monoclinic BeZnTe₂ [Cm] by PET-OMAD-S (machine-learned potential) -> V/N 24.9 Å3/atom
LaPd2Pt2Ag [Imm2] by r²SCAN -> V/N 18.5 Å3/atom
orthorhombic ZrMo₂CN₂ [Imm2] by r²SCAN+rVV10 -> V/N 11.0 Å3/atom
α-Ti [P63/mmc] by PET-MAD-S 1.6 (machine-learned potential) -> V/N 17.4 Å3/atom [observed: volume = 17.66 Å³/atom (diffraction)]
trigonal InGa₅As₃Sb₃ [P3m1], +0.8% biaxial strain in the (0001) plane by PBEsol -> V/N 26.9 Å3/atom
c-boron nitride, +1.2% uniaxial strain along [001] by PBEsol -> V/N 5.9 Å3/atom [observed: unstrained BN (F-43m): volume = 5.91 Å³/atom (diffraction)]
TaZnNi [P63/mmc] by PBEsol -> V/N 13.7 Å3/atom
rhombohedral CaCu₄P₂ [R-3m] by AM05 -> V/N 14.3 Å3/atom